C4H8BrNO2 (P212121): theory against experiment

Volume: calculated: r2SCAN+rVV10 9.7 Å³/atom | expt.: 9.98 Å³/atom (90 K, diffraction)